With DFT-HSE06, we obtain for a (311)-oriented surface of fluorite calcium fluoride (8.2 Å film) a computed smallest direct gap of 7.273 eV. In experiments on bulk CaF2 (Fm-3m), the smallest direct gap is 12.1 eV (far-UV reflectance). With DFT-PBEsol, we obtain for a (110)-oriented surface of Li2PtAl (space group F-43m) (8.5 Å film) a surface energy of 1.16 J/m². With MACE-MPA-0 (machine-learned potential), we obtain for a neutral interstitial nitrogen atom (N_i) in Be12Au (space group I4/mmm) (52-atom cell, Au-rich) a formation energy of 0.27 eV. With DFT-r2SCAN, we obtain for a (110)-oriented surface of TiNbC2 (space group P4/mmm) (4.4 Å film) a computed band gap of 0.00 eV. Calculations on the (100) surface of YRuSb2 (space group P4/nmm) (13.0 Å film) with DFT-r2SCAN yield a surface energy of 1.13 J/m². Calculations on phosphorus substituting for nitrogen (P_N) (site 3 of 6) in YSc2In3N6 (space group Pmm2) (1 in 12) with DFT-r2SCAN yield a computed widest gap near the Fermi level of 0.884 eV and a computed gap between filled and empty levels of 0.884 eV. Calculations on the neutral manganese vacancy (V_Mn) in CaMnNiP2 (space group I-4m2) (25-atom cell, from the pure elements) with DFT-HSE06 (remark: doubtful: it includes the strain energy of another functional's geometry) yield a formation energy of -0.74 eV. Calculations on a (100)-oriented surface of YZrAs (space group I4/mmm) (6.1 Å film) with DFT-r2SCAN yield a work function of 3.27 eV. With BLYP, we obtain for a (100)-oriented surface of SrIr2Si2 (space group P4/nmm) (4.1 Å film) (remark: doubtful) a density of states within about 0.2 eV of the Fermi level of 0.358 states/eV per atom. With r²SCAN+rVV10, we obtain for the neutral tin vacancy (V_Sn) (site 3 of 3) in MgSn3Zn2O6 (space group Cm) (24-atom cell, from the pure elements) a formation energy of 4.59 eV. With DFT-r2SCAN, we obtain for ScGaAlInN4 (space group Pm) a formation energy of -0.97 eV per atom. With r²SCAN+D3(BJ)-ATM, we obtain for the neutral iodine vacancy (V_I) (site 2 of 3) in CuI3 (space group P-1) (32-atom cell, Cu-rich) (remark: doubtful: it includes the strain energy of another functional's geometry) a formation energy of 0.38 eV.